GaInO3 in R-3 was studied in HSE06@PBE, where its calculated smallest direct gap equals 3.472 eV. Experimentally, GaInO3 (β-Ga2O3 type, C2/m) has a band gap of 3.3 eV (approximate).
HfSSe in P2/m was studied in rev-vdW-DF2, where its volume equals 23.6 Å³/atom.
ordered Cd0.4Mg0.4Zn0.2Te in R3m was studied in DFT (LDA), where its volume equals 32.1 Å³/atom.
Within WC, Rb3BrI2 in P-3m1 is found to have a calculated smallest direct gap of 3.913 eV.
Within DFT-r2SCAN, Y3Sc2In3N8 in Cm (+2% biaxial strain in the (010) plane) is found to have a lattice constant a of 22.42 Å, a lattice constant b of 3.316 Å, a lattice constant c of 5.852 Å, a density of 6.239 g/cm³, a mean distance to the nearest neighbour of 2.342 Å and a shortest distance from In to its first shell of neighbours of 2.326 Å.
Within MACE-MPA-0 (machine-learned potential), TaTiSi2 in R-3m (+2% biaxial strain in the (0001) plane, other dimensions held) is found to have an energy relative to the unstrained cell of 10.41 meV/atom and a mean in-plane stress, positive in tension of 4.901 GPa.
Within revTPSS, rosiaite (PbSb2O6) is found to have a calculated band gap of 2.02 eV. Measurements on it find a band gap of 3.54 eV (powder, UV-vis diffuse reflectance).
Within revPBE+D3(BJ), AuO4I in I-42m is found to have a density of states within about 0.2 eV of the Fermi level of 0.370 states/eV per atom.
Within HSE06@PBE, a free-standing 2D crystal of GaN is found to have an electron affinity of 2.81 eV.
Fe2Co2PtNi in Amm2 (-1% biaxial strain in the (001) plane) was studied in DFT-PBE, where its volume equals 12.1 Å³/atom.
Within DFT (LDA), SnSi7C8 in P3m1 (+2.25% shear strain between [11-20] and [0001]) is found to have a hole mass (harmonic mean over directions) of 0.680 m_e.
cubic Ti3Sb (-0.8% uniaxial strain along [001]) was studied in DFT-PBE, where its density of states within about 0.2 eV of the Fermi level equals 1.699 states/eV per atom, its energy relative to the unstrained cell equals 0.622 meV/atom and its uniaxial stress, positive in tension equals -1.260 GPa.